{"compound": "rhombohedral Ru3NiSi8", "space_group": "R-3m", "method": "PBEsol", "theoretical density [g/cm³]": 5.665, "average nearest-neighbor distance [Å]": 2.391, "cell parameter a [Å]": 3.823, "c-axis length [Å]": 40.76, "⟨d⟩ from the Ru site to its 8 NNs [Å]": 2.442}
{"compound": "trigonal Hf6O", "space_group": "P-31c", "method": "r2SCAN", "D(E) averaged from about 0.4 eV below to about 0.4 eV above EF [states/eV per atom]": 0.507}
{"compound": "TiSn2S3Se3", "system": "sheet", "method": "PBEsol", "remark": "doubtful: the gap is so narrow that the bands may be crossed or inverted", "calculated smallest direct gap [eV]": 0.573}
{"compound": "Ta2CN", "space_group": "Pmmn", "method": "PET-OMAD-S (machine-learned potential)", "atomic volume [Å^3/atom]": 10.7}
{"compound": "rhombohedral ZnSiN2", "space_group": "R3m", "method": "PBE+D3(BJ)", "cell parameter a [Å]": 3.060, "c-axis length [Å]": 15.56, "theoretical density [g/cm³]": 4.797, "average nearest-neighbor distance [Å]": 1.779, "shortest bond length from N to its first coordination sphere [Å]": 1.650, "maximum first-shell bond length around nitrogen [Å]": 2.099}
{"compound": "trigonal InGa3N3Sb", "space_group": "P3m1", "system": "(0001) plane strained biaxially by +2%", "method": "SCAN", "D(E) averaged from about 0.2 eV below to about 0.2 eV above EF [states/eV per atom]": 0.152}
{"compound": "CrFeCN", "space_group": "P3m1", "system": "-0.8% biaxial strain in the (0001) plane", "method": "PBE", "remark": "doubtful", "mean in-plane normal stress in the tension-positive convention [GPa]": -2.913}
{"compound": "orthorhombic InGaAsSb", "space_group": "Pmm2", "system": "P = 2 GPa", "method": "vdW-DF-cx", "atomic volume [Å^3/atom]": 23.0}
{"compound": "monoclinic HfSiO4", "space_group": "P2/c", "system": "P = 8 GPa", "method": "PBEsol", "atomic volume [Å^3/atom]": 10.6, "lab value": "HfSiO4 (I41/amd) at ambient pressure: volume = 10.73 Å³/atom (diffraction)"}
{"compound": "MgVAsO6", "space_group": "Cm", "system": "at 4.5 GPa", "method": "optB88-vdW", "atomic volume [Å^3/atom]": 10.8}
{"compound": "LiNiP", "space_group": "P4/nmm", "method": "PET-OMat-S (machine-learned potential)", "atomic volume [Å^3/atom]": 13.5}
{"compound": "orthorhombic MnFeNi2", "space_group": "Pmmm", "system": "(001) plane strained biaxially by +2%", "method": "AM05", "D(E) averaged from about 0.4 eV below to about 0.4 eV above EF [states/eV per atom]": 0.974, "largest on-site spin moment [μ_B]": 2.930}
{"compound": "monoclinic Si3CO8", "space_group": "C2", "system": "(001) plane strained biaxially by -0.75%", "method": "GLLB-SC", "directional harmonic mean hole mass ⟨1/mh*⟩⁻¹ [m0]": 2.627}
{"compound": "tetragonal SnCdS2", "space_group": "P4mm", "method": "rev-vdW-DF2", "atomic volume [Å^3/atom]": 24.4}
{"compound": "Sn3Si", "space_group": "P3m1", "method": "rVV10", "atomic volume [Å^3/atom]": 32.4}
{"compound": "trigonal GaB2PAs2", "space_group": "P3m1", "method": "r2SCAN", "calculated band gap [eV]": 0.00}
{"compound": "rhombohedral Al2O3", "space_group": "R-3", "system": "+4.5% shear deformation between [1-100] and [0001]", "method": "PET-OMat-S (machine-learned potential)", "energy relative to the unstrained structure [meV atom⁻¹]": 5.304, "tangential stress [GPa]": 4.028}
{"compound": "trigonal Pb5C3Ge2", "space_group": "P3m1", "system": "P = 4.5 GPa", "method": "LDA", "D(E) averaged from about 0.2 eV below to about 0.2 eV above EF [states/eV per atom]": 0.237}
{"compound": "monoclinic GeTi2O6", "space_group": "C2", "method": "MS2", "remark": "doubtful", "directional harmonic mean hole mass ⟨1/mh*⟩⁻¹ [m0]": 2.591}
{"compound": "monoclinic Al2Ga2P3As", "space_group": "Pm", "method": "PBEsol", "atomic volume [Å^3/atom]": 20.9}
{"compound": "orthorhombic Hf2TiNbN4", "space_group": "Pmn2_1", "system": "(001) plane strained biaxially by +1%", "method": "PBE", "D(E) averaged from about 0.4 eV below to about 0.4 eV above EF [states/eV per atom]": 0.373, "energy relative to the unstrained structure [meV atom⁻¹]": 3.850, "mean in-plane normal stress in the tension-positive convention [GPa]": 5.767}
{"compound": "monoclinic Ga4P3F3", "space_group": "C2", "method": "PBE", "atomic volume [Å^3/atom]": 17.7}
{"compound": "rocksalt HfN", "space_group": "Fm-3m", "system": "P = 20 GPa", "method": "PBE", "remark": "without LO-TO splitting", "highest Γ-point phonon frequency [cm^-1]": 543}
{"compound": "wurtzite CuI", "method": "PBE", "cell parameter a [Å]": 4.288, "c-axis length [Å]": 7.059, "theoretical density [g/cm³]": 5.627, "average nearest-neighbor distance [Å]": 2.631, "shortest bond length from I to its first coordination sphere [Å]": 2.631, "maximum first-shell bond length around iodine [Å]": 2.633, "lab value": "a = 4.31 Å (hP4); CuI (cubic, F-43m): density = 5.62 g/cm³"}
{"compound": "ZrTi3Si4", "space_group": "Pmc21", "system": "Pmc21 order with 30% unlike pairs", "method": "r2SCAN", "D(E) averaged from about 0.4 eV below to about 0.4 eV above EF [states/eV per atom]": 0.367, "energy difference ΔE with respect to the P21/m ordered configuration [meV atom⁻¹]": 2.685}
{"compound": "monoclinic Ta6O13", "space_group": "C2/m", "system": "(001) plane strained biaxially by +2.4%", "method": "PBEsol", "D(E) averaged from about 0.4 eV below to about 0.4 eV above EF [states/eV per atom]": 0.279, "energy relative to the unstrained structure [meV atom⁻¹]": 19.30, "mean in-plane normal stress in the tension-positive convention [GPa]": 9.044}
{"compound": "wurtzite CdS", "method": "PBEsol", "bulk modulus K [GPa]": 62, "lab value": "bulk modulus = 62.7 GPa (greenockite, single crystal, 298 K, adiabatic)"}
{"compound": "cubic TiP", "space_group": "Fm-3m", "method": "PBE", "atomic volume [Å^3/atom]": 15.5}
{"compound": "ZnSe", "system": "(001) plane strained biaxially by -3%", "method": "GW (G0W0@PBE)", "calculated smallest direct gap [eV]": 2.399, "lab value": "unstrained ZnSe (F-43m): band gap = 2.69 eV (direct)"}
{"compound": "Ta3TiB4", "space_group": "Pm-3m", "method": "PET-OMat-S (machine-learned potential)", "bulk modulus K [GPa]": 227}
{"compound": "orthorhombic Au2Cu2In3Sn", "space_group": "Pmm2", "system": "(001) plane strained biaxially by -0.5%", "method": "PBE", "atomic volume [Å^3/atom]": 20.2}
{"compound": "hexagonal AlNbC2", "space_group": "P6_3mc", "method": "r2SCAN", "average electron effective mass [m0]": 0.34}